NdBiTe (#129); PBEsol+U+SOC; largest local magnetic moment (spin contribution) 2.831 Bohr magnetons; largest orbital moment magnitude on any atom 3.418 Bohr magnetons
La3CeCu2O8 (#38), under 6 GPa; HSE06; largest local magnetic moment (spin contribution) 0.042 Bohr magnetons
bismuth manganite (#15), opposite spins on successive (100) layers; r2SCAN; largest local magnetic moment (spin contribution) 4.420 Bohr magnetons; ΔE vs. FM start 127.7 meV per Mn atom; vs experiment: BiMnO3 (monoclinic perovskite, C2): ordered moment = 3.2 μB (for Mn, 20 K, neutron powder diffraction)
C12H10CuN12 (P-1), -1.5% biaxial strain in the (001) plane; PBE0-1/3; largest local magnetic moment (spin contribution) 0.784 Bohr magnetons
wolframite-type manganese molybdate, -0.75% isotropic strain within the (001) plane; LC-ωPBE; largest local magnetic moment (spin contribution) 4.535 Bohr magnetons
ErTaO4 (P2/c), on the lattice of ScTaO4; PBEsol; largest local magnetic moment (spin contribution) 2.877 Bohr magnetons
Na2LiMnH6 (P-3m1); MN15-L; largest local magnetic moment (spin contribution) 3.866 Bohr magnetons
MgVO3 (Cmcm); LDA+U; largest local magnetic moment (spin contribution) 1.050 Bohr magnetons
oxygen (#136), under 8 GPa; LDA; largest local magnetic moment (spin contribution) 0.481 Bohr magnetons
gamma-manganese monosulfide (#186), up-down-up-down spin configuration; BLYP; largest local magnetic moment (spin contribution) 4.484 Bohr magnetons; energy difference ΔE with respect to the FM-initialised solution -176.9 meV per Mn atom; vs experiment: MnS (wurtzite, P63mc): ordered moment = 5 μB (for Mn)
nickel tantalate (#65); r2SCAN (remark: not the ground state); largest local magnetic moment (spin contribution) 1.671 Bohr magnetons; vs experiment: NiTa2O6 (P42/mnm): ordered moment = 1.6 μB (for Ni, 1.5 K, neutron powder diffraction)
H4MnAs3NS6 (#146), +1.5% isotropic strain within the (0001) plane; r2SCAN; largest local magnetic moment (spin contribution) 4.454 Bohr magnetons; E_strain 1.685 meV/atom; mean biaxial stress (tension positive) 0.947 GPa
LaCuSb2O7Cl (#123), under 12 GPa; HSE06; largest local magnetic moment (spin contribution) 0.775 Bohr magnetons
Mn2GeI6 (#162); LDA; largest local magnetic moment (spin contribution) 4.150 Bohr magnetons; magnetocrystalline anisotropy energy (positive for an easy axis) 0.005 meV/atom; magnetocrystalline anisotropy constant K (K > 0 for an easy axis) 0.027 MJ/m³; orbital moment of the most magnetic element 0.043 Bohr magnetons
Ag2Li2MoO4 (#12), lattice parameters set to Na2Li2MoO4 values; HISS; largest local magnetic moment (spin contribution) 0.612 Bohr magnetons
double perovskite LiLa2RuO6, +2% axial strain along [100] at fixed cross-section; PBEsol; largest local magnetic moment (spin contribution) 1.874 Bohr magnetons; E_strain 2.565 meV/atom; longitudinal stress in uniaxial tension (+) or compression (−) 3.829 GPa; vs experiment: unstrained LiLa2RuO6 (P21/c): ordered moment = 2.2 μB (for Ru, give or take 0.2, by neutron diffraction)